Computed values

HgS in P63mc (-1.5% biaxial strain in the (10-10) plane) was studied in SevenNet-l3i5+D3(BJ) (machine-learned potential), where its V/N equals 25.8 A^3/atom. Experiment gives unstrained HgS (F-43m) a volume of 25.05 Å³/atom (diffraction). Within DFT-PBEsol, MgZn5O6 in #146 is found to have a V/N of 11.9 A^3/atom.